Computed values

rhombohedral Ga6InP7 (R3m, no. 160), (0001)-plane biaxial strain: -1%
functional: HSE06
mean atomic volume: 20.8 Å^3/atom

monoclinic ZrLa2MgO6 (C2/m, no. 12)
functional: r2SCAN
mean atomic volume: 13.2 Å^3/atom

orthorhombic MoBiN3 (Cmcm, no. 63), (001)-plane biaxial strain: -2%
functional: HSE06
mean atomic volume: 14.1 Å^3/atom

tetragonal In4TaHf (P4/mmm, no. 123), (001)-plane biaxial strain: -1%
functional: HISS+SOC
mean atomic volume: 21.8 Å^3/atom

CuAu-ordered AlGaN2, P = 2.5 GPa
functional: PET-MAD-S 1.6 (machine-learned potential)
mean atomic volume: 10.8 Å^3/atom

orthorhombic CdHfO3 (cadmium hafnate) (Cmcm, no. 63)
functional: MACE-MPA-0 (machine-learned potential)
mean atomic volume: 12.6 Å^3/atom

Cd5HgSe4Te2 (P3m1), +3% uniaxial strain along [11-20]
functional: rev-vdW-DF2
mean atomic volume: 32.3 Å^3/atom

orthorhombic GaAl3W4Zr4 (Amm2, no. 38)
functional: PBEsol
mean atomic volume: 17.8 Å^3/atom

monoclinic Ta2LuYO8 (C2, no. 5)
functional: r2SCAN
mean atomic volume: 12.0 Å^3/atom

monoclinic Sn2Ge3Si3 (Cm, no. 8)
functional: PBEsol
mean atomic volume: 24.3 Å^3/atom

rhombohedral AlCdPSe (R3m, no. 160)
functional: HSE06
mean atomic volume: 24.0 Å^3/atom

tetragonal Ga2Te5 (digallium pentatelluride) (I4/m, no. 87), ε_[001] = +1.2%, uniaxial
functional: AM05
mean atomic volume: 31.5 Å^3/atom

rhombohedral B2Al5As4Sb3 (R3m, no. 160)
functional: PBEsol
mean atomic volume: 22.5 Å^3/atom

tetragonal PtAg (P4/nmm, no. 129)
functional: r2SCAN
mean atomic volume: 16.2 Å^3/atom

ZB indium monophosphide, (110)-plane biaxial strain: -1.5%
functional: PBEsol
mean atomic volume: 24.9 Å^3/atom
measured: unstrained InP (F-43m): volume = 25.03 Å³/atom (diffraction)

hexagonal TiZrAs2 (P63mc, no. 186)
functional: SevenNet-l3i5 (machine-learned potential)
mean atomic volume: 19.2 Å^3/atom